Simulation summary

Formula & Symmetry & Method & Formation energy [eV/atom] & expt. \\
\hline
K$_{3}$YF$_{6}$ (potassium hexafluoroyttrate) & P2$_{1}$/c, monoclinic & MS2 & -3.31 & - \\
beta-cadmium tellurite & - & r2SCAN+rVV10 & -1.29 & CdTeO3 (phase not stated): formation enthalpy = -645.6 kJ/mol (crystalline) \\
delafossite PdCrO$_{2}$ & - & r²SCAN & -1.69 & - \\
CaMg$_{2}$Bi$_{2}$ & P$\bar{3}$m1, trigonal & B3LYP & -0.78 & - \\
cubic thallium manganese chloride & - & r2SCAN, corrected for spin-orbit coupling & -1.43 & - \\
ScNi2 & Fd-3m & optB88-vdW & -0.57 & formation enthalpy = -129 kJ/mol (give or take 0.024, by direct synthesis calorimetry) \\
PtSe$_{2}$ (platinum diselenide) & P$\bar{3}$m1, trigonal & SCAN & -0.52 & - \\
Tl2SnS3 & C2/m & PBE & -0.40 & - \\
green phase BaSm$_{2}$CuO$_{5}$ & - & HSE06+D3 & -2.86 & - \\
KBH$_{4}$ (potassium borohydride) & P4$_{2}$/nmc, tetragonal & MS2 & -0.48 & KBH4 (Fm-3m): formation enthalpy = -229 kJ/mol, or -0.396 eV/atom \\
Be3Mn4Si3O12S & P-43n & PBE0 & -2.57 & - \\
rock-salt PbSe & Fm-3m & AM05 & -0.53 & formation enthalpy = -100 kJ/mol, or -0.5182 eV/atom (cubic, 298 K) \\
USi2 & I41/amd & r2SCAN0 & -0.80 & formation enthalpy = -131 kJ/mol (direct-reaction calorimetry) \\
tetragonal scheelite bismuth vanadate & - & revPBE & -1.81 & - \\
γ-tin nitride & - & PBE+D3 & 0.12 & - \\
GdFe3(BO3)4 & R32 & B3LYP & -2.49 & - \\
α-tantalum hemicarbide & - & rev-vdW-DF2 & -0.64 & formation enthalpy = -197.5 kJ/mol (298 K) \\
B19 TiPd & Pmma, orthorhombic & PBE & -0.54 & - \\
Cs2Ba3(P2O7)2 & P212121 & B3LYP & -2.81 & - \\
AlB2-type zirconium diboride & - & vdW-DF2 & -0.83 & formation enthalpy = -76.7 kcal/mol (298 K) \\
β-NaFeO2-type lithium thioindate & - & PBEsol & -0.94 & - \\
tetragonal CsPb$_{2}$Br$_{5}$ & I4/mcm, tetragonal & r2SCAN+rVV10, corrected for spin-orbit coupling & -1.27 & - \\
tetragonal sodium thioantimonate & P$\bar{4}$2$_{1}$c, tetragonal & BLYP & -0.83 & - \\
α-Mg3Bi2 & P-3m1 & BLYP & -0.31 & formation enthalpy = -126.8 kJ/mol, or -0.2628 eV/atom \\